tellurium dioxide [P43212, no. 96]
functional: HSE06@PBE
calculated E_gap: 4.0 eV
measured: band gap 3.58 eV (powder, 295 K, diffuse reflectance)